GGA-PBEsol predicts that tetragonal LiCd2AlSe4 (I-4, No. 82) (pressure: 2 GPa) (remark: without LO-TO splitting) has a highest-frequency Γ mode without LO–TO splitting of 402 cm⁻¹.
r²SCAN predicts that TiWN2 (I41/amd) has a mean atomic volume of 9.8 Å³ per atom.
PET-OMAD-S (machine-learned potential) predicts that triclinic BaAgI5Br (P1, No. 1) has a formation energy of -0.87 eV per atom.
MACE-MPA-0 (machine-learned potential) predicts that Mn4Al3Si (P4/mmm) (+2.25% biaxial strain in the (001) plane) has an E_strained − E_unstrained of 1.932 meV/atom and a half-trace of the in-plane stress tensor (compression negative) of 0.624 GPa.
PBEsol+D3 predicts that MgHg5ZnTe7 (R3m) (remark: doubtful: it includes the strain energy of another functional's geometry) has a formation energy of -0.15 eV per atom.
r²SCAN gives monoclinic AlGa2AsO7 (Cm, No. 8) (keeping the AlGa2PO7 lattice) (remark: without LO-TO splitting) a highest-frequency Γ mode without LO–TO splitting of 1042 cm⁻¹.
revTPSS predicts that monoclinic TaW2VP4 (C2, No. 5) (remark: doubtful: it includes the strain energy of another functional's geometry) has a formation energy of -0.69 eV per atom.
GGA-PBEsol predicts that rhombohedral Y2ScAlS6 (R3, No. 146) has a formation energy of -1.79 eV per atom.
GGA-PBEsol gives HfAgZn2 (F-43m) an elastic constant C44 of 50.75 GPa, an intraband plasma frequency ω_p (isotropic average) of 5.402 eV, a direction-averaged resistivity scaling figure of merit (ρ_0λ) of 12.33 10⁻¹⁶ Ω m² and a Voigt-Reuss-Hill Poisson ratio ν_VRH of 0.397.
HSE gives orthorhombic Zr4NiCu (Cmmm, No. 65) a calculated VBM–CBM gap of 0.00 eV.
r²SCAN predicts that tetragonal La2Pd2O5 (P4_2/m, No. 84) has a static dielectric constant of 17.6.
r²SCAN gives ZrAl (P4/mmm) a mean atomic volume of 19.2 Å³ per atom.
optPBE-vdW gives beta-BeO (biaxially strained by +1.5% in the (110) plane) an E_strained − E_unstrained of 4.448 meV/atom and a half-trace of the in-plane stress tensor (compression negative) of 6.683 GPa.
r²SCAN gives L12 TaIr3 (pressure: 4 GPa) a lowest zone-center optical phonon frequency (negative if imaginary) of 130.6 cm⁻¹.
GGA-PBEsol predicts that rhombohedral In3Al2AsSb4 (R3m, No. 160) (remark: without LO-TO splitting) has a highest-frequency Γ mode without LO–TO splitting of 344 cm⁻¹.
DFT-LDA predicts that low-cristobalite AlPO4 (C2221) has a total energy with respect to the Cmcm structure of 14.37 meV/atom.
vdW-DF2 gives tetragonal Ti4IrAg (P4/mmm, No. 123) an electronic density of states near the Fermi level (within about 0.2 eV) of 0.592 states/eV per atom.
PBEsol+DMFT gives trigonal TiPtS2Te2 (P3m1, No. 156) a long-time d-shell moment in the paramagnet (maximum over sites) of 0.343 μB, an instantaneous d-shell moment (maximum over sites) of 1.466 μB and a m*/m_band of 1.298.
r²SCAN gives rhombohedral CaTiO3 (R3c, No. 161) an ω_max(Γ) of the simulation cell of 830.4 cm⁻¹.
HSE gives cubic Mg3La (Pm-3m, No. 221) a mean atomic volume of 28.3 Å³ per atom. In experiments on Mg3La (Fm-3m), the volume is 26.29 Å³/atom (diffraction).
DFT-LDA gives anatase (TiO2) (+0.8% [001] uniaxial strain) a calculated direct band gap of 2.402 eV. In the lab, unstrained TiO2 (anatase, I41/amd) shows a smallest direct gap of 3.98 eV (experiment quoted from earlier work).
MACE-MPA-0 (machine-learned potential) gives orthorhombic ScTiIr2 (Cmmm, No. 65) (remark: doubtful: it relaxed to a cell whose proportions differ from the given one's by over 8%) a bulk elastic modulus of 186 GPa.
r²SCAN+D3(BJ) predicts that tetragonal K2CdGeO4 (I-4, No. 82) has a calculated VBM–CBM gap of 3.02 eV.
GGA-PBEsol gives monoclinic Na2AcYTe2S2 (P2/m, No. 10) a mean atomic volume of 29.7 Å³ per atom.
DFT-LDA gives cubic AlN (F-43m, No. 216) (pressure: 16 GPa) a mean atomic volume of 9.6 Å³ per atom. In experiments on AlN (P63mc) at ambient pressure, the volume is 10.43 Å³/atom (diffraction).
mTASK gives trigonal MgCd2Zn3Te6 (P3m1, No. 156) a calculated direct band gap of 2.206 eV.
GW (G0W0 from r²SCAN) predicts that monoclinic HgSe (C2, No. 5) has a calculated VBM–CBM gap of 1.63 eV. Experimentally, HgSe (F-43m) has a band gap of 0.0 eV (zero-gap material).
PBEsol+D3(BJ) gives trigonal HgB2C8N8 (P-3m1, No. 164) a formation energy of 0.42 eV per atom.
DD-r²SCANH gives tetragonal YVO4 (I4_1/amd, No. 141) (pressure: 3 GPa) a calculated direct band gap of 5.346 eV. When YVO4 (I41/amd) at ambient pressure is measured, the band gap is 3.7 eV (host lattice of activated phosphor).
r²SCAN predicts that alpha-Zn2V2O7 (shear strain of +2.25% between the [010] and [100] directions) has a static dielectric constant of 9.5. When unstrained Zn2V2O7 (C2/c) is measured, the static permittivity is 9.67 (polycrystal, microwave dielectric measurement).
GGA-PBEsol predicts that tetragonal HfTaNbAu (I4/mmm, No. 139) has an electronic density of states near the Fermi level (within about 0.4 eV) of 0.845 states/eV per atom, a G_Hill of 58.01 GPa, a polycrystalline Young's modulus (Hill) of 156.8 GPa, an ω_max(Γ) of the simulation cell of 218.1 cm⁻¹, a ΔE_mix vs. P4/mmm Ta2NbAu and P4/mmm Hf2NbAu of -6.421 meV/atom and a Voigt-Reuss-Hill Poisson ratio ν_VRH of 0.352.
r²SCAN predicts that RuPtO4 (Cmmm) has an electronic density of states near the Fermi level (within about 0.4 eV) of 0.386 states/eV per atom, a spin polarisation of the electronic states near the Fermi level of 20.72 %, an ω_max(Γ) of the simulation cell of 738.2 cm⁻¹ and a maximum site-projected spin moment of 0.719 μB.